Computed values

CaMn2Ge2 (I4/mmm) was studied in GGA-PBE, where its magnetic moment equals 0.86 μB per atom. Within GGA-PBE, RuCoNa2O4 (#12) is found to have a magnetic moment of 0.60 μB per atom. Within AM05, a two-dimensional (2D) nanosheet of NiCoBr4 (#12) (1 layer) is found to have a magnetic moment of 0.83 μB per atom. Cr2CN (#164) was studied in WC, where its magnetic moment equals 0.21 μB per atom. Within GGA-PBEsol, the (100) surface of MnFe6 (C2/m) (13.3 Å film) is found to have a magnetic moment of 2.19 μB per atom. AlCo2O4 (#227) was studied in GGA-PBEsol, where its magnetic moment equals 1.00 μB per atom. Ni2CoFe2(110) surface (#139) (5.2 Å film) was studied in GGA-PBEsol, where its magnetic moment equals 1.73 μB per atom. Measurements on EuS (Fm-3m) find a saturation moment per atom of 3.5 μB (powder, SQUID magnetometry). EuS (#225) was studied in GGA-PBE, where its magnetic moment equals 3.46 μB per atom. Within GGA-PBE, the (100) surface of CdMnTe2 (Pmn21) (6.9 Å film) (remark: not the ground state) is found to have a magnetic moment of 1.25 μB per atom. NiCoHfSi2 (#119) was studied in GGA-PBEsol, where its magnetic moment equals 0.15 μB per atom. Within GGA-PBEsol, Ni2Co3Gd (#191) is found to have a magnetic moment of 1.94 μB per atom. NiCoSi2 (#25) was studied in r2SCAN+rVV10, where its magnetic moment equals 0.12 μB per atom. Al4NiCoRh2 (#123) was studied in GGA-PBE, where its magnetic moment equals 0.02 μB per atom. alpha-MnTe (#194) was studied in LDA (remark: not the ground state), where its magnetic moment equals 2.02 μB per atom. BaSrSbVO6 (Pm) was studied in LDA+U, where its magnetic moment equals 0.07 μB per atom. Within GGA-PBEsol, NiCoFe2B2(110) surface (#42) (5.3 Å film) is found to have a magnetic moment of 0.92 μB per atom. B20 MnSi(001) surface (6.7 Å film) was studied in GGA-PBEsol, where its magnetic moment equals 0.85 μB per atom. Within GGA-PBEsol, a slab model of the (0001) surface of Ni2Co (about 12 Å thick ({111} on the underlying cubic axes)) is found to have a magnetic moment of 1.01 μB per atom. Within GGA-PBEsol, the (010) surface of MnCoP (Pnma) (5.1 Å film) is found to have a magnetic moment of 1.00 μB per atom. Within GGA-PBE, Cu2Co(0001) surface (#164) (12.7 Å film) is found to have a magnetic moment of 0.53 μB per atom. Within GGA-PBEsol, CoFe3(100) surface (#51) (5.9 Å film) is found to have a magnetic moment of 2.41 μB per atom. MnFeCo6Si8 (R3) was studied in GGA-PBEsol, where its magnetic moment equals 0.12 μB per atom. In2Fe9GeC3 (#164) was studied in LAK, where its magnetic moment equals 1.26 μB per atom. Within GGA-PBEsol, NiCo2Cl5Br (#8) is found to have a magnetic moment of 0.89 μB per atom.